- Si3Ge3N8 (space group #166): revPBE+D3 (remark: doubtful: it includes the strain energy of another functional's geometry) excess enthalpy over a mechanical mixture of Fd-3m Si3N4 and Fd-3m Ge3N4 -17.23 meV atom⁻¹
- marcasite-type iron diselenide(010) slab, 14.5 Å film: DFT (PBE) (remark: doubtful) surface energy σ 0.94 J/m^2
- Ba2ZrRuO6 (space group #123), Cs_Ba, 1 in 8: DFT (PBEsol) (remark: doubtful) substitution energy E_sub 3.72 eV
- Ge4SSe3 (space group #6), Ge_S⁰, 32-atom cell: HSE06@PBE (remark: doubtful) calculated largest eigenvalue gap in the neighborhood of the Fermi level 0.656 eV [lab value: GeS0.25Se0.75 (alloy, Pnma): band gap = 1.27 eV (nanostructure, diffuse reflectance)]
- TiTaSi4 (space group #22), Mo_Ti, 1 in 6: vdW-DF-cx (remark: doubtful: it includes the strain energy of another functional's geometry) substitution energy E_sub 0.80 eV
- ZrTiN2 (space group #123), Pb_Ti, 1 in 8: DFT (PBEsol) lattice parameter a 3.161 Å, lattice constant c 4.458 Å, average nearest-neighbor distance at the 6-coordinate dopant site 2.423 Å, change in cell volume per atom 4.020 %
- Ga2CS (space group #160): PET-OMAD-S (machine-learned potential) (remark: without LO-TO splitting) ω_max(Γ) 621 cm⁻¹
- Ti4Ni4Ge2PtSi (space group Pm): r2SCAN meta-GGA (remark: doubtful: it includes the strain energy of another functional's geometry) E_f -0.68 eV/atom
- Ge2Bi2InGaSe8, two-dimensional (2D) nanosheet: HSE06 hybrid DFT (remark: doubtful: it includes the strain energy of another functional's geometry) E_mix (reference: GeBiInSe4 and GeBiGaSe4 sheets of the same type) 5.243 meV atom⁻¹
- copper monotelluride (CuTe), Cl_Te in a sheet, 6.25% Cl: DFT (PBEsol) density of states within about 0.4 eV of the Fermi energy 0.321 states/eV per atom
- Mg4ZnO5 (space group #71): rigid-ion Morse (force field) (remark: without LO-TO splitting) ω_max(Γ) 676 cm⁻¹
- NiHg2CdPb2(11-20) slab (space group #166), 9.3 Å film: DFT (PBEsol) work function Φ 4.11 eV
- SnSi2 (space group I4/mmm): DFT (PBEsol) volume per atom 18.9 Å^3/atom
- frohbergite (iron ditelluride): r2SCAN meta-GGA lattice parameter a 5.246 Å, lattice parameter b 6.245 Å, lattice constant c 3.880 Å, ρ 8.125 g/cm3, mean NN distance 2.554 Å, average distance between Te and its 3 nearest neighbours 2.563 Å [lab value: a = 5.26 Å (ε, oP6, on the paper's own axes), density = 8.094 g/cm³ (300 K)]
- MnVO4(100) slab (space group #31), 7.2 Å film: DFT (PBE) total magnetic moment per atom 0.67 Bohr magnetons per atom
- GeScSbSe4 (space group #160): PBE+D3(BJ) E_f -0.47 eV/atom